ferroelectric LiNbO3 [R3c], +1% uniaxial strain along [11-20]
functional: PBEsol
mean atomic volume: 10.6 Å^3/atom
lab value: unstrained LiNbO3 (R3c): volume 10.61 Å³/atom (293 K, diffraction)

CoIr2Ru2 [R3m]
functional: PET-OMat-S (machine-learned potential)
mean atomic volume: 13.6 Å^3/atom

RuPd2Ni3Si3 [Amm2]
functional: PBEsol
mean atomic volume: 12.2 Å^3/atom

CrF6InRb2 [Fm-3m]
functional: PBE+U
mean atomic volume: 18.9 Å^3/atom